[DD-r2SCANH with spin-orbit coupling] defect chalcopyrite CdIn2Te4 (I-4): calculated band gap = 1.65 eV; vs experiment: band gap = 1.27 eV (optical absorption)
[optB86b-vdW] orthorhombic hafnium pentatelluride (Cmcm): density = 6.80 g/cm³, energy above competing phases = -5 meV/atom, states at Fermi level = 0.08 per eV per atom; vs experiment: density = 6.806 g/cm³ (298 K, pycnometry)